Computed values

LDA run on Sc3Te4 [C2/m] finished: formation energy = -1.31 eV/atom
PET-OMat-S (machine-learned potential) run on TaMoW6 [Cmmm] finished: formation energy = -0.05 eV/atom
PBEsol run on SrAl2O4 [P21/m] finished: formation energy = -3.12 eV/atom [expt.: SrAl2O4 (P21): formation enthalpy = -2325 kJ/mol, or -3.442 eV/atom (298 K, Barin's thermochemical tables)]
r²SCAN run on Zr2PdNi3Al2 [P3m1] finished: formation energy = -0.69 eV/atom
WC run on cobalt phosphosulphide [Pmn2_1] finished: formation energy = -0.71 eV/atom
r²SCAN run on Mg4Ir3RhPt4Zn4 [P-43m] finished: formation energy = -0.56 eV/atom
r²SCAN run on Pt5Li4 [I4/mmm] finished: formation energy = -0.48 eV/atom
r2SCAN+D3(BJ) run on C18H16O2 [P2_1/c] finished: formation energy = -0.15 eV/atom
PBEsol run on hafnium dodecaboride [Fm-3m] finished: formation energy = -0.20 eV/atom
WC run on ordered Mg0.4Hg0.6Se [I-4m2] finished: formation energy = -0.66 eV/atom
SevenNet-l3i5 (machine-learned potential) run on HfTa2SiC3 [R3m] finished: formation energy = -0.45 eV/atom
PET-OMAD-S (machine-learned potential) run on ordered Sn1.5Si1.5C2 [Imm2] finished: formation energy = 0.89 eV/atom
HSE06+D3(BJ) run on As2S2Se [R3m] finished: formation energy = -0.13 eV/atom
MACE-MPA-0+D3(BJ) (machine-learned potential) run on Pb4Zn2N2AsP [Pm] (remark: doubtful: it relaxed to a cell whose proportions differ from the given one's by over 8%) finished: formation energy = 0.19 eV/atom
r²SCAN run on B19 MoIr finished: formation energy = -0.35 eV/atom
r²SCAN run on SrNiCuSi [R3m] finished: formation energy = -0.41 eV/atom